Bi25FeO39 (R3) by r²SCAN+U => energy above the ground-state hull 7 meV per atom, density ρ 9.13 g cm⁻³, ΔE_f with SOC -1.216 eV atom⁻¹ [measured: Bi25FeO39 (I23): formation enthalpy = -7701 kJ/mol (298.15 K, solution calorimetry)]